Calculated properties

crystal	symmetry	system	measured	method	remark	highest-frequency Γ mode without LO–TO splitting [cm^-1]
calcite-type magnesium carbonate	-	uniaxial strain ε = -1.5% along [1-100]	unstrained MgCO3 (R-3c): highest zone-centre phonon 1446 cm⁻¹ (single crystal, Raman)	r2SCAN	without LO-TO splitting	1468
rhombohedral barium bismuth oxide	-	uniaxial strain ε = +1.6% along [0001]	unstrained BaBiO3 (monoclinic distorted perovskite, C2/m): highest zone-centre phonon 570 cm⁻¹ (Raman scattering)	PBEsol	without LO-TO splitting	475
Mg3HgS2Se2	R3m	-	-	LDA	without LO-TO splitting	375
tetragonal MgAlGaSnAs4	#82	P = 3 GPa	-	N12	without LO-TO splitting	356
rhombohedral Mg2Co3Ga	#166	-2% (0001) biaxial strain	-	PBEsol	without LO-TO splitting	361
monoclinic KRbLaYTe4	#10	+1.6% (001) biaxial strain	-	PET-OMat-S (machine-learned potential)	without LO-TO splitting	152
hexagonal SnCN2	#194	-	-	PBEsol	without LO-TO splitting	2129
KLiMg3O4	Cm	-	-	HSE06	without LO-TO splitting	661
orthorhombic MoPt2	#71	uniaxial strain ε = -1.5% along [100]	-	HSE06	without LO-TO splitting	187
trigonal ZnCd5S2Te4	#156	-	-	r2SCAN	without LO-TO splitting	305
rhombohedral CdZn4S3Te2	#160	-0.75% (11-20) biaxial strain	-	HSE06	without LO-TO splitting	335
monoclinic Zr6ScGa2P3	#12	-	-	r2SCAN	without LO-TO splitting	420
rhombohedral CaSnSe2	#166	-	-	PET-OMat-S (machine-learned potential)	without LO-TO splitting	194
cubic ZrRuFeSn	#216	-	-	HSE06	without LO-TO splitting	243
tetragonal InGaAl2Sb4	#82	-	-	r2SCAN	without LO-TO splitting	321
orthorhombic Y2Fe4Si3Ge	#38	-2.4% (001) biaxial strain	-	r2SCAN	without LO-TO splitting	447
hexagonal Ti2ZnN	#194	uniaxial strain ε = +2.4% along [1-100]	-	r2SCAN	without LO-TO splitting	615
tetragonal Cs2MgPbTe4	#121	-	-	PBEsol	without LO-TO splitting	233
tetragonal germanium oxide (GeO2)	#141	-	GeO2 (rutile, P42/mnm): highest zone-centre phonon 870 cm⁻¹ (single crystal, nonpolarized backscattering Raman)	rigid-ion Morse (force field)	without LO-TO splitting	851
Mg2Zn3O5	I4/mmm	-	-	PBEsol	without LO-TO splitting	587
YZnPO	R-3m	+2.25% shear strain between [1-100] and [11-20]	-	PET-MAD-S 1.6+D3(BJ) (machine-learned potential)	without LO-TO splitting	465
monoclinic Mg3Hg2O5	#12	-	-	PBEsol	without LO-TO splitting	506
orthorhombic AlAuOSe	#67	-	-	r2SCAN	without LO-TO splitting	571
tetragonal beryllia (BeO)	#136	P = 10 GPa	BeO (bromellite, P63mc) at ambient pressure: highest zone-centre phonon 1097 cm⁻¹ (Raman)	r2SCAN	without LO-TO splitting	1022
RbSe	P-6m2	-	-	PBEsol	without LO-TO splitting	234
rhombohedral Cd4BeTe5	#160	uniaxial strain ε = -1% along [0001]	-	PBEsol	without LO-TO splitting	466
zinc-blende ZnO	-	-	ZnO (P63mc): highest zone-centre phonon 551.7 cm⁻¹ (single crystal, 10 K, inelastic neutron scattering)	PBEsol	without LO-TO splitting	386
cubic SrHfIrAl	#216	-	-	PBEsol	without LO-TO splitting	269
AgCu5	P4/mmm	at 20 GPa	-	PBEsol	without LO-TO splitting	308
rhombohedral Ag3VSSe3	#160	-	-	PBEsol	without LO-TO splitting	389
WPtAl2	P4/mmm	-	-	PBEsol	without LO-TO splitting	378
BaAg2NbS4	I222	-	-	PBEsol	without LO-TO splitting	381